Calculated properties

## LiDyO2 in Pnma
r²SCAN0 results
remark: 4f levels left out
theoretical band gap: 7.46 eV

## Ca2Ga2GeO7 in P21
DD-r²SCANH with spin-orbit coupling results
theoretical band gap: 6.68 eV

## orthorhombic Cd2 In1 Na1 S4 in Pmn2<sub>1</sub>, orthorhombic
DFT-HSE06 results
theoretical band gap: 2.62 eV

## CaTa2N4 in Ama2
r²SCANh results
theoretical band gap: 2.02 eV

## ZrNiSn half-Heusler
G0W0 with spin-orbit coupling results
theoretical band gap: 1.02 eV
experimental value: band gap 0.46 eV (activation of high-temperature resistivity)

## monoclinic As1 Pd1 Sn1 in P2<sub>1</sub>/c, monoclinic
DFT-HSE06 results
theoretical band gap: 0.00 eV

## TiSn9O20 in C2/m
DFT-HSE06 results
theoretical band gap: 3.34 eV

## DyAgSe2 in I41md
r²SCANh results
remark: 4f levels left out
theoretical band gap: 1.55 eV

## hexagonal Gd1 O19 Ta7 in P-6c2, hexagonal
DFT-r2SCAN results
theoretical band gap: 3.74 eV

## monoclinic Ir1 La2 O6 in P2<sub>1</sub>/c, monoclinic
DFT-r2SCAN results
theoretical band gap: 0.86 eV

## monoclinic Dy14 Pb3 S24 in C2, monoclinic
DFT-HSE06 results
remark: 4f levels left out
theoretical band gap: 2.88 eV

## orthorhombic Se2 Te1 Y2 in Immm, orthorhombic
rev-vdW-DF2 results
theoretical band gap: 1.31 eV

## cubic As1 Ga4 P3 in P-43m, cubic
DFT-HSE06 results
theoretical band gap: 1.94 eV
experimental value: GaP0.75As0.25 (alloy, F-43m): band gap 2.12 eV (300 K, indirect, single-crystal epitaxial film, optical measurement)

## TbSBr in P21/c
DFT-HSE06 results
remark: 4f levels left out
theoretical band gap: 3.58 eV

## ZrTa2C3 in P-3m1
DFT-r2SCAN results
theoretical band gap: 0.00 eV

## trigonal Ge1 O4 Si1 in P3<sub>1</sub>21, trigonal
DFT-HSE06 results
theoretical band gap: 6.45 eV

## orthorhombic Ag2 Hf1 Te4 Tl2 in C222, orthorhombic
DFT-HSE06 results
theoretical band gap: 1.70 eV

## monoclinic Cu1 O3 Ta1 in C2/m, monoclinic
DFT-HSE06 results
theoretical band gap: 2.98 eV
experimental value: Cu1 O3 Ta1 (R-3c): band gap 2.23 eV (powder, diffuse reflectance)

## orthorhombic P1 Pt8 Sr2 in Amm2, orthorhombic
DFT-r2SCAN results
theoretical band gap: 0.00 eV

## monoclinic Be2 Se3 Zn1 in Cc, monoclinic
DFT-HSE06 results
theoretical band gap: 3.51 eV

## orthorhombic As2 Ge1 in Pbam, orthorhombic
DFT-HSE06 results
theoretical band gap: 1.26 eV
experimental value: band gap 1.06 eV (orthorhombic As2 Ge1 type)

## monoclinic Nb3 O9 Y1 in P2<sub>1</sub>/m, monoclinic
DD-r²SCANH with spin-orbit coupling results
theoretical band gap: 4.68 eV

## orthorhombic As1 S6 Sb3 in Pmc2<sub>1</sub>, orthorhombic
HSE06+D3 results
theoretical band gap: 1.36 eV

## orthorhombic In5 P3 S3 in Pmm2, orthorhombic
DFT-HSE06 results
theoretical band gap: 1.70 eV